Crystal; Symmetry; Case; Method; Remark; Result; measured
rutile ZnF2; P42/mnm; -1.5% uniaxial strain along [001]; GGA-PBE; -; "frequency of the lowest Γ-point optical mode (negative values denote imaginary frequencies) 66.59 1/cm; mean clamped-ion dielectric constant 2.534; directionally averaged long-wavelength refractive index 1.592; refractive index difference ne − no 0.031"; unstrained ZnF2 (rutile, P42/mnm): refractive index 1.497 (single crystal)
Cd5S2Se2Te; I-4m2; -4.5% uniaxial strain along [001], other dimensions held; Stillinger-Weber (force field); -; frequency of the lowest Γ-point optical mode (negative values denote imaginary frequencies) 54.97 1/cm; -
CdI2-type magnesium diiodide; -; strained +3.38% in shear between [1-100] and [11-20]; PBE+D3(BJ); -; "frequency of the lowest Γ-point optical mode (negative values denote imaginary frequencies) 65.25 1/cm; mean clamped-ion dielectric constant 4.368; directionally averaged long-wavelength refractive index 2.090"; -
copper(II) sulphide (CuS); P4_2/mmc; -; DFT-LDA; -; frequency of the lowest Γ-point optical mode (negative values denote imaginary frequencies) 131.9 1/cm; -
YInB2N4; Cm; -; r²SCAN+rVV10; -; frequency of the lowest Γ-point optical mode (negative values denote imaginary frequencies) 69.23 1/cm; -
Ir3Cd3AlAs; Pmm2; -; SevenNet-0 (machine-learned potential); doubtful: it relaxed to a cell whose proportions differ from the given one's by over 8%; frequency of the lowest Γ-point optical mode (negative values denote imaginary frequencies) 36.92 1/cm; -
strontium titanium trioxide (SrTiO3); R3m; -; DFT-LDA; -; frequency of the lowest Γ-point optical mode (negative values denote imaginary frequencies) 50.40 1/cm; -
ordered GaTe0.375Se0.375S0.25; P3m1; -; MACE-MPA-0+D3(BJ) (machine-learned potential); -; frequency of the lowest Γ-point optical mode (negative values denote imaginary frequencies) 14.90 1/cm; -
GeScSbSe4; I-4m2; -; PET-OMAD-S (machine-learned potential); -; frequency of the lowest Γ-point optical mode (negative values denote imaginary frequencies) -98.78 1/cm; -
ZnTiTeO6; Cm; -; MACE-MPA-0 (machine-learned potential); -; frequency of the lowest Γ-point optical mode (negative values denote imaginary frequencies) -103.3 1/cm; -
PbFe2SnO6; P4/mmm; -; MACE-MPA-0 (machine-learned potential); -; frequency of the lowest Γ-point optical mode (negative values denote imaginary frequencies) -186.4 1/cm; -
2H-copper indium oxide; -; -; PET-OMAD-S (machine-learned potential); -; frequency of the lowest Γ-point optical mode (negative values denote imaginary frequencies) 29.55 1/cm; -
ordered AlP0.8As0.2; Imm2; uniaxial strain ∥ [100]: -1%; GGA-PBEsol; -; frequency of the lowest Γ-point optical mode (negative values denote imaginary frequencies) 85.31 1/cm; -
PVO4; I4_1/a; -; GGA-PBEsol; doubtful; frequency of the lowest Γ-point optical mode (negative values denote imaginary frequencies) -94.96 1/cm; -
Pt2Cu3; R-3m; -; PET-OMat-S (machine-learned potential); -; frequency of the lowest Γ-point optical mode (negative values denote imaginary frequencies) 45.37 1/cm; -
WMoO6; P4mm; at 6 GPa; GGA-PBE; -; frequency of the lowest Γ-point optical mode (negative values denote imaginary frequencies) -641.6 1/cm; -
titanium orthosilicate (TiSiO4); Cmmm; -; revPBE; -; frequency of the lowest Γ-point optical mode (negative values denote imaginary frequencies) -30.98 1/cm; -
GaAl2N2As; P3m1; -; PET-OMat-S (machine-learned potential); -; frequency of the lowest Γ-point optical mode (negative values denote imaginary frequencies) 90.83 1/cm; -
ordered ZnS0.5Se0.5; P3m1; -; GGA-PBEsol; -; "frequency of the lowest Γ-point optical mode (negative values denote imaginary frequencies) 61.05 1/cm; mean clamped-ion dielectric constant 6.608"; -
ordered Mg0.5Zn0.5H2O2; P2/m; ε_biax = +2.4% in the (100) plane, all other strains zero; PBE+D3(BJ); -; "frequency of the lowest Γ-point optical mode (negative values denote imaginary frequencies) 140.5 1/cm; mean clamped-ion dielectric constant 2.985; directionally averaged long-wavelength refractive index 1.728"; -
CuAu-ordered Ga0.5Al0.5N; -; uniaxial strain ∥ [001]: -1.5%; GGA-PBE; -; "frequency of the lowest Γ-point optical mode (negative values denote imaginary frequencies) 253.3 1/cm; mean clamped-ion dielectric constant 5.215; directionally averaged long-wavelength refractive index 2.284; refractive index difference ne − no -0.009"; Ga0.5Al0.5N (alloy, P63mc): electronic permittivity 4.4 (film, in the basal plane, infrared ellipsometry)
marcasite FeS2; Pnnm; +1.6% uniaxial strain along [001]; GGA-PBE; -; frequency of the lowest Γ-point optical mode (negative values denote imaginary frequencies) 214.5 1/cm; -
CoCu3; R-3m; -; EAM (force field); -; frequency of the lowest Γ-point optical mode (negative values denote imaginary frequencies) 77.95 1/cm; -
RbKO; P4/nmm; -; MACE-MPA-0 (machine-learned potential); -; frequency of the lowest Γ-point optical mode (negative values denote imaginary frequencies) -29.48 1/cm; -